Simulation summary

* MgO$_3$Pt (R3c, no. 161): GGA-PBEsol mean electronic dielectric constant ε$_∞$ 9.273, n$_∞$ (orientational average) 3.045
* NaAgCaPbCl6 (R3): GGA-PBEsol mean electronic dielectric constant ε$_∞$ 3.535, n$_∞$ (orientational average) 1.880, birefringence (n$_e$ − n$_o$) 0.002
* F$_6$PbZn (R$\bar{3}$, no. 148): GGA-PBEsol (remark: doubtful) mean electronic dielectric constant ε$_∞$ 4.054, n$_∞$ (orientational average) 2.014
* Zn2Ge2P3Sb (C2): GGA-PBEsol (remark: doubtful) mean electronic dielectric constant ε$_∞$ 15.07, n$_∞$ (orientational average) 3.881
* Li2InCl3 (Immm): GGA-PBEsol mean electronic dielectric constant ε$_∞$ 3.982, n$_∞$ (orientational average) 1.996
* IrLiS$_2$ (R$\bar{3}$m, no. 166): GGA-PBEsol (remark: doubtful) mean electronic dielectric constant ε$_∞$ 11.45, n$_∞$ (orientational average) 3.384
* GeMg$_2$O$_4$ (Fd$\bar{3}$m, no. 227): GGA-PBEsol mean electronic dielectric constant ε$_∞$ 3.443, n$_∞$ (orientational average) 1.855, birefringence (n$_e$ − n$_o$) 0.000 [measured: refractive index 1.769 (powder, at 589 nm, grain immersion in white light)]
* CdPb$_2$SSe$_2$ (Cmc2$_1$, no. 36): GGA-PBEsol (remark: doubtful) mean electronic dielectric constant ε$_∞$ 14.98, n$_∞$ (orientational average) 3.870
* Li$_2$Se$_3$Si (Imm2, no. 44): GGA-PBEsol (remark: doubtful) mean electronic dielectric constant ε$_∞$ 5.354, n$_∞$ (orientational average) 2.314
* Hf$_2$O$_6$PbSr (Imm2, no. 44): GGA-PBEsol mean electronic dielectric constant ε$_∞$ 5.419, n$_∞$ (orientational average) 2.328
* zinc-blende TeZn, shear strain of +4.5% between the [001] and [110] directions: GGA-PBEsol (remark: doubtful) mean electronic dielectric constant ε$_∞$ 9.147, n$_∞$ (orientational average) 3.024 [measured: unstrained TeZn (F-43m): electronic permittivity 7.28 (300 K), refractive index 2.719 (at 2000 nm, 293 K, recommended fit to published measurements)]
* CaF$_2$SSr (P4/mmm, no. 123), (2,2) superlattice: r²SCAN+D4 mean electronic dielectric constant ε$_∞$ 3.521, n$_∞$ (orientational average) 1.877, birefringence (n$_e$ − n$_o$) -0.136
* Lu$_{2}$VAsO$_{8}$ (I-4m2, #119): GGA-PBEsol mean electronic dielectric constant ε$_∞$ 4.112, n$_∞$ (orientational average) 2.028, birefringence (n$_e$ − n$_o$) 0.178
* AlNaSSe (C2, no. 5): GGA-PBEsol mean electronic dielectric constant ε$_∞$ 4.704, n$_∞$ (orientational average) 2.169
* FLuSe (Cmcm, no. 63): SOGGA mean electronic dielectric constant ε$_∞$ 5.447, n$_∞$ (orientational average) 2.334
* In2O3 (C2/m): GGA-PBEsol (remark: doubtful) mean electronic dielectric constant ε$_∞$ 5.712, n$_∞$ (orientational average) 2.390 [measured: In2O3 (Ia-3): electronic permittivity 4.08 (single crystal), refractive index 1.95 (at 1250 nm)]
* RbRhS$_2$ (P$\bar{3}$m1, no. 164): GGA-PBEsol (remark: doubtful) mean electronic dielectric constant ε$_∞$ 9.933, n$_∞$ (orientational average) 3.152
* Au$_2$La$_2$OS$_5$ (P1, no. 1): GGA-PBEsol (remark: doubtful) mean electronic dielectric constant ε$_∞$ 10.41, n$_∞$ (orientational average) 3.226
* As$_2$Ca$_2$Cd (Cmc2$_1$, no. 36): r²SCAN+D3(BJ) mean electronic dielectric constant ε$_∞$ 9.181, n$_∞$ (orientational average) 3.030
* AlGa$_3$O$_{10}$Si$_2$ (Pnn2, no. 34): r²SCAN mean electronic dielectric constant ε$_∞$ 2.939, n$_∞$ (orientational average) 1.714
* O$_3$TiZn (Cmc2$_1$, no. 36), uniaxially strained by -1.5% along [010]: r²SCAN+D3(BJ) mean electronic dielectric constant ε$_∞$ 5.491, n$_∞$ (orientational average) 2.343
* Ag$_2$Bi$_2$K$_3$Rb (Pm, no. 6): GGA-PBEsol (remark: doubtful) mean electronic dielectric constant ε$_∞$ 8.570, n$_∞$ (orientational average) 2.927
* CuPS$_3$ (P4$_2$/mnm, no. 136), 2 GPa: GGA-PBEsol (remark: doubtful) mean electronic dielectric constant ε$_∞$ 8.112, n$_∞$ (orientational average) 2.848
* chalcopyrite ZnSiAs2 (I-42d), at 1 GPa: GGA-PBEsol (remark: doubtful) mean electronic dielectric constant ε$_∞$ 12.85, n$_∞$ (orientational average) 3.584 [measured: ZnSiAs2 (I-42d) at ambient pressure: electronic permittivity 10.475 (along c), refractive index 3.1 (experimental value quoted from a compilation)]